Simulation summary

Compound, Space group, System, Method, Remark, Result, expt.
AlBN2, R3m, +0.75% shear deformation between [1-100] and [0001], DD-r²SCANH, -, theoretical minimum direct band gap 5.998 eV, -
Ag2PtNiO4, P2/m, "uniaxial strain ∥ [010]: +3%, transverse dimensions constant", BEEF-vdW, -, theoretical band gap Eg 0.19 eV, -
TiF, R-3m, under an applied pressure of 1.5 GPa, HSE06+D3(BJ), -, volume 12.2 Å^3/atom, -
GaAgSeTe, Cc, -, PBEsol+D3, doubtful: this method may have relaxed the cell to another structure than the given one, volume 26.6 Å^3/atom, -
CsRbTeF6, P3, +0.5% biaxial strain in the (0001) plane, r2SCAN meta-GGA, -, strain energy 0.125 meV per atom; average in-plane stress (tensile positive) 0.215 GPa, -
L12 TiNi3, Pm-3m, -, SevenNet-0 (machine-learned potential), -, volume 11.7 Å^3/atom, TiNi3 (P63/mmc): volume 11.67 Å³/atom (diffraction)
Sc3Ru2Al, P4/mmm, -, SG4, -, ΔEf -0.53 eV/atom, -
In2CoAgAu2, P-4m2, -, HSE06 hybrid DFT, not the ground state, electronic density of states near the Fermi level (within about 0.2 eV) 0.345 states/eV per atom; spin polarisation in the vicinity of the Fermi level -8.58 %; elastic modulus C11 67.99 GPa; elastic modulus C12 84.29 GPa; elastic modulus C13 76.35 GPa; elastic modulus C33 102.7 GPa, -
HfSeTe, P3m1, under biaxial strain of +3% in the (0001) plane, rVV10, -, volume 29.9 Å^3/atom, -
AuBa2As, Fm-3m, -, DFT (PBEsol), without LO-TO splitting, highest Γ-point phonon frequency 107 cm⁻¹, -
Sr2Ru2NiIrAs4, C222, -2.4% biaxial strain in the (010) plane, rev-vdW-DF2, -, electronic density of states near the Fermi level (within about 0.2 eV) 0.523 states/eV per atom; strain energy 8.825 meV per atom; average in-plane stress (tensile positive) -3.295 GPa, -
VIrCo, P63/mmc, +0.75% biaxial strain in the (0001) plane, MS2, -, electronic density of states near the Fermi level (within about 0.2 eV) 0.655 states/eV per atom, -
Ga2LuN3, Imm2, -, HSE06 hybrid DFT, without LO-TO splitting, highest Γ-point phonon frequency 658 cm⁻¹, -
InAsS3, Cmc21, -, r²SCAN+D3(BJ), -, ΔEf -0.50 eV/atom, -
Rh4As4SeS3, R3, -, GW (G₀W₀@r²SCAN), -, theoretical band gap Eg 1.87 eV, -
AgKO2, C2/c, under biaxial strain of +1% in the (001) plane, DFT (PBEsol), without LO-TO splitting, highest Γ-point phonon frequency 590 cm⁻¹, -
HgAlSc2, Fm-3m, -, r2SCAN meta-GGA, -, lowest zone-center optical phonon frequency (negative if imaginary) 110.2 cm⁻¹, -
WInAlO6, P312, -, DFT-LDA, -, ΔEf -2.54 eV/atom, -
Pd7Sb, Fm-3m, -, SOGGA, -, electronic density of states near the Fermi level (within about 0.2 eV) 1.185 states/eV per atom, -
Ge5S4Se, I4/mmm, -, r2SCAN meta-GGA, doubtful: the gap is so narrow that the bands may be crossed or inverted, theoretical band gap Eg 0.02 eV, -
PSeCl, P21/m, -, DFT-LDA, -, compression modulus 34 GPa, -
RuNiCuAl3, P4mm, -, r2SCAN meta-GGA, -, electrical resistivity at 300 K 12.7 uOhm cm, -
MoN2F4, P-1, under an applied pressure of 2 GPa, rVV10, -, net magnetic moment μ 0.29 μ_B/atom, -
ZrSeTe, C2/m, +1.6% [100] uniaxial strain, DFT-LDA, -, electronic density of states near the Fermi level (within about 0.2 eV) 0.172 states/eV per atom, -